Calculated properties

Ba-Cd-Sn compound BaCdSn (Imm2); HSE (remark: doubtful: it includes the strain energy of another functional's geometry); formation energy from the elements -0.57 eV per atom
La6LuScO2 (lanthanum lutetium scandium oxide) (Fm-3m), +1% (001) biaxial strain, out-of-plane dimension fixed; rMS-RPBEl; D(E) averaged from about 0.2 eV below to about 0.2 eV above EF 0.866 states/eV per atom; total energy per atom referenced to zero strain 1.457 meV per atom; mean in-plane stress (negative in compression) 1.108 GPa
C4 Si1 Ta1 Ti6 (P-6m2); r²SCAN; volumetric mass density 6.035 g/cm3; mean nearest-neighbour (NN) spacing 2.229 Å; lattice constant a 3.044 Å; cell length c 18.66 Å; average distance from the Ta site to its 12 nearest neighbors 3.040 Å
Y-Au-Ga compound Y3Au2Ga (P4/mmm); r2SCAN+SOC; formation energy from the elements -0.87 eV per atom
Hf-Zr-Pt-Zn compound HfZr2Pt3Zn3 (Amm2); PET-OMat-S (machine-learned potential); bulk modulus B 145 GPa
Ge1 N2 Zn1 (R-3m); GLLB-SC; average electron effective mass 0.35 mₑ
Pt-Ir compound PtIr (Pmmn); HSE; V/N 14.5 Å³ per atom
Cl3 Cs2 F1 H2 (Fmm2); r²SCAN; lowest zone-centre optic mode frequency (negative when imaginary) 19.35 cm-1; one-third of the trace of the high-frequency dielectric tensor 2.298; direction-averaged n(0) 1.516
Pt1 S3 Se3 Ti2 (P3m1); SCAN+rVV10 (remark: doubtful: the gap is so narrow that the bands may be crossed or inverted); theoretical band gap 0.06 eV
BiRhI6 (bismuth rhodium iodide) (C2), uniaxial strain ε = -0.75% along [100]; SevenNet-l3i5+D3(BJ) (machine-learned potential); lowest zone-centre optic mode frequency (negative when imaginary) 29.90 cm-1
Sc-Au-Ga compound Sc2AuGa3 (P3m1); GGA-PBEsol; theoretical band gap 0.00 eV
Ag2 Al1 S4 Sb1 (I-4); GGA-PBEsol; harmonic mean of the directional hole effective masses 0.676 mₑ
C4 Nb1 Si3 (R3m); HSE; formation energy from the elements -0.07 eV per atom
ZrNiB4 (zirconium nickel boride) (Cmmm); TM (remark: doubtful: it includes the strain energy of another functional's geometry); formation energy from the elements -0.66 eV per atom
Hf2TaNbC4 (hafnium tantalum niobium carbide) (P2/m); vdW-DF2; D(E) averaged from about 0.2 eV below to about 0.2 eV above EF 0.339 states/eV per atom
CsLiZnF6 (P312); LDA (remark: doubtful: it relaxed to a cell whose proportions differ from the given one's by over 8%); formation energy from the elements -2.25 eV per atom
Ru-Ag compound Ru2Ag (R32); HSE; V/N 14.7 Å³ per atom
Hf-Zr-Ga-Al compound Hf2ZrGa3Al6 (Fmmm), ε_biax = -0.8% in the (001) plane; optB88-vdW; D(E) averaged from about 0.4 eV below to about 0.4 eV above EF 0.323 states/eV per atom
Mg3LaAl8 (P3m1); LDA; D(E) averaged from about 0.4 eV below to about 0.4 eV above EF 0.427 states/eV per atom
MgGa2 (R-3m); GGA-PBEsol (remark: without LO-TO splitting); maximum zone-center phonon frequency (no LO-TO splitting) 276 cm-1
Ta-Ni-Al compound Ta2NiAl3 (P6_3/mmc), pressure: 5 GPa; r²SCAN; D(E) averaged from about 0.4 eV below to about 0.4 eV above EF 0.399 states/eV per atom
Hg3 K3 Rb3 Se1 Te2 (Imm2), pressure: 2 GPa; r²SCAN; longest Rb–neighbour distance in the first coordination sphere 4.360 Å; volume change -9.033 %
KZnP (potassium zinc phosphide) (P6_3/mmc); GGA-PBEsol; formation energy from the elements -0.44 eV per atom
PbO2 (lead oxide) (Pnnm), pressure: 1.5 GPa; MACE-MPA-0 (machine-learned potential) (remark: without LO-TO splitting); maximum zone-center phonon frequency (no LO-TO splitting) 608 cm-1 [lab value: PbO2 (P42/mnm) at ambient pressure: highest zone-centre phonon 653 cm⁻¹ (Raman)]
α-O, pressure: 6 GPa; rVV10 (remark: without LO-TO splitting); maximum zone-center phonon frequency (no LO-TO splitting) 1512 cm-1
Na2 S1 Se3 Sn1 Zn1 (Cm); AM05+U (remark: doubtful: it includes the strain energy of another functional's geometry); excess enthalpy over a mechanical mixture of I-42m Na2ZnSnS4 and I-42m Na2ZnSnSe4 2.150 meV per atom
Mo-Ni compound Mo3Ni2 (C2/m), keeping the Fe3Ni2 lattice; r²SCAN; D(E) averaged from about 0.2 eV below to about 0.2 eV above EF 0.410 states/eV per atom
ReAlB4 (P6/mmm); rVV10; D(E) averaged from about 0.2 eV below to about 0.2 eV above EF 0.336 states/eV per atom
Pt2Mo-type MoNi2; GGA-PBEsol; shear sound speed (polycrystalline) 3.256 km s⁻¹; Debye temperature ΘD from the average sound velocity 475.7 K
Ga2Al3P2Sb3 (R3m), at 1.5 GPa; PET-OMAD-S+D3(BJ) (machine-learned potential); V/N 23.8 Å³ per atom
Pt-Au-Ag compound PtAuAg2 (P-6m2); GGA-PBEsol; bulk modulus B 171 GPa
chalcopyrite MgSiAs2, pressure: 2 GPa; r²SCAN; lowest zone-centre optic mode frequency (negative when imaginary) 82.08 cm-1; one-third of the trace of the high-frequency dielectric tensor 8.605; direction-averaged n(0) 2.933